DFT results

## MgZn4Se3Te2 (R3m), +1% biaxial strain in the (0001) plane
PET-OMat-S (machine-learned potential) results
remark: without LO-TO splitting
maximum zone-center phonon frequency (no LO-TO splitting): 299 cm⁻¹

## CdSe (P42/mnm), +1.2% shear strain between [110] and [001]
WC results
remark: without LO-TO splitting
maximum zone-center phonon frequency (no LO-TO splitting): 206 cm⁻¹

## BaRaPd$_{2}$O$_{6}$ (P3m1)
r2SCAN results
remark: without LO-TO splitting
maximum zone-center phonon frequency (no LO-TO splitting): 601 cm⁻¹

## ordered Ta$_{2}$W$_{0.5}$Mo$_{0.5}$ (P4/mmm)
PET-MAD-S 1.6 (machine-learned potential) results
remark: without LO-TO splitting
maximum zone-center phonon frequency (no LO-TO splitting): 195 cm⁻¹

## Na2CsNbO4 (I-42m), -3% biaxial strain in the (001) plane
HSE06 results
remark: without LO-TO splitting
maximum zone-center phonon frequency (no LO-TO splitting): 840 cm⁻¹

## Sn$_{2}$ZrS$_{3}$Se$_{3}$ (P3m1), at 1 GPa
rVV10 results
remark: without LO-TO splitting
maximum zone-center phonon frequency (no LO-TO splitting): 310 cm⁻¹

## Sn6SiO8 (F-43m), +2.25% shear strain between [110] and [001]
PBEsol results
remark: without LO-TO splitting
maximum zone-center phonon frequency (no LO-TO splitting): 828 cm⁻¹

## Cd3Zn3S2Te4 (P3m1), +1.12% shear strain between [1-100] and [0001]
PBEsol results
remark: without LO-TO splitting
maximum zone-center phonon frequency (no LO-TO splitting): 307 cm⁻¹

## YIr4In (F-43m)
PET-OMat-S (machine-learned potential) results
remark: without LO-TO splitting
maximum zone-center phonon frequency (no LO-TO splitting): 232 cm⁻¹

## PdZn2 (Fm-3m)
LDA results
remark: without LO-TO splitting
maximum zone-center phonon frequency (no LO-TO splitting): 201 cm⁻¹

## TaNbSiC3 (P3m1), on the lattice of TaCrSiC3
PET-OMat-S (machine-learned potential) results
remark: without LO-TO splitting
maximum zone-center phonon frequency (no LO-TO splitting): 825 cm⁻¹

## wurtzite BP (P63mc), -2.4% uniaxial strain along [0001]
SOGGA11 results
remark: without LO-TO splitting
maximum zone-center phonon frequency (no LO-TO splitting): 828 cm⁻¹
observed: unstrained BP (zinc blende, F-43m): highest zone-centre phonon 794 cm⁻¹ (300 K, Raman scattering)

## Te2Se (P63mc), at 3 GPa
r2SCAN+D3(BJ) results
remark: without LO-TO splitting
maximum zone-center phonon frequency (no LO-TO splitting): 211 cm⁻¹

## In$_{2}$AlP$_{2}$As (P3m1), -3% biaxial strain in the (0001) plane
r2SCAN results
remark: without LO-TO splitting
maximum zone-center phonon frequency (no LO-TO splitting): 438 cm⁻¹

## Sc$_{2}$SbBi (P6$_{3}$/mmc), +1.5% biaxial strain in the (0001) plane
HSE06 results
remark: without LO-TO splitting
maximum zone-center phonon frequency (no LO-TO splitting): 258 cm⁻¹

## CsAlF$_{4}$ (P4/mmm)
LDA results
remark: without LO-TO splitting
maximum zone-center phonon frequency (no LO-TO splitting): 698 cm⁻¹

## TaVIr$_{2}$O$_{8}$ (Immm)
SevenNet-0 (machine-learned potential) results
remark: without LO-TO splitting
maximum zone-center phonon frequency (no LO-TO splitting): 726 cm⁻¹

## CdInAlSe$_{3}$Te (P1), +1.2% uniaxial strain along [100]
PBEsol results
remark: without LO-TO splitting
maximum zone-center phonon frequency (no LO-TO splitting): 353 cm⁻¹

## L12 VIr$_{3}$
HSE06 results
remark: without LO-TO splitting
maximum zone-center phonon frequency (no LO-TO splitting): 196 cm⁻¹

## Li2ZnGeS4 (I-42m)
PET-MAD-S 1.6 (machine-learned potential) results
remark: without LO-TO splitting
maximum zone-center phonon frequency (no LO-TO splitting): 415 cm⁻¹

## BaMgPd$_{2}$Zn$_{2}$ (P-3m1), +0.5% biaxial strain in the (11-20) plane
HSE06 results
remark: without LO-TO splitting
maximum zone-center phonon frequency (no LO-TO splitting): 233 cm⁻¹

## ordered W$_{0.5}$Mo$_{2.5}$Pt (P-4m2)
PBEsol results
remark: without LO-TO splitting
maximum zone-center phonon frequency (no LO-TO splitting): 263 cm⁻¹

## ZnTe (R-3m)
rev-vdW-DF2 results
remark: without LO-TO splitting
maximum zone-center phonon frequency (no LO-TO splitting): 173 cm⁻¹
observed: ZnTe (zinc blende, F-43m): highest zone-centre phonon 177 cm⁻¹ (single crystal, 300 K, off-resonance Raman)

## Cd$_{4}$SnSe$_{5}$ (I4/mmm), -1% uniaxial strain along [110]
r2SCAN results
remark: without LO-TO splitting
maximum zone-center phonon frequency (no LO-TO splitting): 164 cm⁻¹